First-principles data

La₂Be₂O₅ in C2/c by r2SCAN meta-GGA → volume per atom 11 Å³ per atom
Pb3TiO6 in C2/m by r2SCAN meta-GGA → volume per atom 14 Å³ per atom
TlBa3OTe in Cmcm, no spin by r2SCAN+rVV10 → volume per atom 35 Å³ per atom
BiCuS in Pnma by r2SCAN meta-GGA → volume per atom 24 Å³ per atom
MnPt₄Zn₃ in I4/mmm by r2SCAN meta-GGA → volume per atom 14 Å³ per atom
MgTi₄N₅ in I4/m by r2SCAN meta-GGA → volume per atom 9 Å³ per atom
Mg₃ZrZn₄ in P4/mmm by r2SCAN meta-GGA → volume per atom 17 Å³ per atom
TlIn₃S₅ in C2/m by r2SCAN meta-GGA → volume per atom 24 Å³ per atom; vs experimental value: volume = 23.56 Å³/atom (diffraction)
Co3C in Pnma by r2SCAN meta-GGA → volume per atom 9 Å³ per atom
Cs₃Au₂Br₁₁ in P2₁/c by r2SCAN+rVV10 → volume per atom 35 Å³ per atom; vs experimental value: volume = 35.62 Å³/atom (diffraction)
PbMgO₃ in R-3 by r2SCAN meta-GGA → volume per atom 12 Å³ per atom
Nb₄SiB in P4/mcc by r2SCAN meta-GGA → volume per atom 15 Å³ per atom
Ag2PS3 in P21/c by r2SCAN+rVV10 → volume per atom 21 Å³ per atom; vs experimental value: volume = 20.92 Å³/atom (diffraction)
Li₂CdGeS₄ in Pmn2₁ by HSE06 hybrid DFT → volume per atom 21 Å³ per atom; vs experimental value: volume = 21.10 Å³/atom (296 K, diffraction)
Ba₈Pt₇HfTe₈O₄₈ in P312 by r2SCANh → volume per atom 15 Å³ per atom
Sb3TeS6 in P21/m by r2SCAN+rVV10 → volume per atom 27 Å³ per atom
SrPd₅Se in P4/mmm by r2SCAN meta-GGA → volume per atom 18 Å³ per atom
CuInGeTe4 in I-4 by r2SCAN+rVV10 → volume per atom 31 Å³ per atom
chalcopyrite CdGeP2 in I-42d by HSE06 hybrid DFT → volume per atom 22 Å³ per atom; vs experimental value: volume = 22.15 Å³/atom (diffraction)
FeN in F-43m by r2SCAN meta-GGA → volume per atom 11 Å³ per atom; vs experimental value: volume = 9.99 Å³/atom (diffraction)
SrCaF₄ in P4/mmm by r2SCAN+rVV10 → volume per atom 15 Å³ per atom
C₆O₂F₄ in P2₁/c by r2SCAN+rVV10 → volume per atom 11 Å³ per atom; vs experimental value: volume = 12.27 Å³/atom (100 K, diffraction)
Zn₂NCl in Pna2₁ by r2SCAN+rVV10 → volume per atom 16 Å³ per atom
Cs₃NbCl₈ in P6₃mc by r2SCAN+rVV10 → volume per atom 32 Å³ per atom